In experiments on BP (F-43m), the formation enthalpy is -115 kJ/mol (give or take 0.024, from β-rhombohedral boron and white phosphorus, at 298 K, by fluorine combustion calorimetry).
Task: estimate the GGA-PBEsol result for wurtzite BP [P63mc].
Answer: formation energy -0.43 eV atom⁻¹

Q: What does LDA give for Pb2SnS3 [I4/mmm]?
A: The formation energy is -0.66 eV atom⁻¹.

Task: estimate the r²SCAN result for LaRuGa [P4/nmm].
Answer: formation energy -0.61 eV atom⁻¹

Q: What does PET-OMat-S (machine-learned potential) give for Ni3Pd [P63/mmc]?
A: The formation energy is 0.05 eV atom⁻¹.

Q: What does GGA-PBE give for NbWCN [P3m1] (remark: doubtful: it includes the strain energy of another functional's geometry)?
A: The formation energy is -0.64 eV atom⁻¹.

Q: What does r²SCAN give for HfZrCSi [P4/mmm]?
A: The formation energy is -0.50 eV atom⁻¹.

When MgSe (phase not stated) is measured, the formation enthalpy is -272.9 kJ/mol.
Task: estimate the GGA-PBE result for NiAs-type MgSe.
Answer: formation energy -1.23 eV atom⁻¹

Task: estimate the PET-OMat-S (machine-learned potential) result for W2NiB2 [Immm].
Answer: formation energy -0.43 eV atom⁻¹